CaAlVO$_5$ (P3$_1$21) | PBE+U | E$_{form}$ -2.97 eV atom⁻¹
TlInAs$_2$ (P4/mmm) | PW91 (remark: doubtful: it includes the strain energy of another functional's geometry) | E$_{form}$ 0.12 eV atom⁻¹
WReO$_6$ (P4/mmm), space group Pmm2 prior to optimization | DFT-PBEsol | E$_{form}$ -1.92 eV atom⁻¹
Ba2Hg3As2O2 (I4/mmm) | DFT-PBE (remark: doubtful: it includes the strain energy of another functional's geometry) | E$_{form}$ -0.89 eV atom⁻¹
PbBr$_2$ (lead bromide), ultrathin sheet | r2SCAN+rVV10 (remark: doubtful: it includes the strain energy of another functional's geometry) | E$_{form}$ -1.17 eV atom⁻¹
ZrAs (Fm-3m) | WC | E$_{form}$ -1.17 eV atom⁻¹
MgAl$_2$H$_8$ (magnesium alanate) (P-3m1) | DFT (LDA) | E$_{form}$ -0.09 eV atom⁻¹ [experiment: formation enthalpy -96.6 kJ/mol, or -0.091 eV/atom (single crystal)]
ScPb2NbO6 (P4/mmm) | LAK (remark: doubtful: it includes the strain energy of another functional's geometry) | E$_{form}$ -2.54 eV atom⁻¹
calcium-ferrite-type CaCr$_2$O$_4$ | PBE+U | E$_{form}$ -2.70 eV atom⁻¹ [experiment: formation enthalpy -2.71 eV/atom (298 K, thermochemical tables)]
Cu$_2$CdO$_4$ (I4$_1$/amd) | DFT (LDA) (remark: doubtful) | E$_{form}$ -0.89 eV atom⁻¹
SnGeS$_2$Te$_2$ (Pm) | optB88-vdW | E$_{form}$ -0.19 eV atom⁻¹
In$_4$Al$_2$NSb$_5$ (P3m1) | DFT-r2SCAN | E$_{form}$ 0.03 eV atom⁻¹